How well do first-principles methods describe PrB2C2 (P4/mbm)?

### Volume
| source | value | notes |
|---|---|---|
| r2SCAN+rVV10 | 11.25 Å³/atom | calculated |
| r2SCAN meta-GGA | 11.32 Å³/atom | calculated |
| experiment | 11.07 Å³/atom | diffraction |